Computed values

crystal, symmetry, case, expt., functional, remark, result
rock-salt LiCl, -, "neutral point defect Li_i, 54-atom simulation cell, Li-rich chemical potentials", -, vdW-DF, -, ΔEf 3.2 eV
TeSe, P3221, "neutral Se vacancy, 24-atom cell, Se-rich", -, SevenNet-l3i5+D3(BJ) (machine-learned potential), -, ΔEf 0.3 eV
MnP-type PdGe, Pnma, "(010) surface, 3.5 Å film", -, optB86b-vdW, doubtful: it includes the strain energy of another functional's geometry, surface energy γ 1.2 J m-2
β-Mn2V2O7(010) surface, No. 12, d_slab = 4.3 Å, -, DFT-LDA, -, magnetic moment 0.9 μB/atom
Cd3Zn2S3Se2, R3m, -, -, DFT-LDA, -, calculated E_gap 1.1 eV
tetragonal Ta2VC3(110) surface, No. 139, d_slab = 8.7 Å, -, DFT (PBE), "doubtful: the k-mesh, or the interpolation on it, may be too coarse", electronic density of states near the Fermi level (within about 0.2 eV) 0.470 states/eV per atom
orthorhombic NbPS, No. 71, -, volume 16.08 Å³/atom (diffraction), PET-OMat-S (machine-learned potential), -, average volume per atom 16 A^3/atom
Mo4S3Se2Te3, Cm, "Sb substituting for Te (site 3 of 3), 1 in 6", -, PET-MAD-S 1.6+D3(BJ) (machine-learned potential), -, substitution energy E_sub 0.6 eV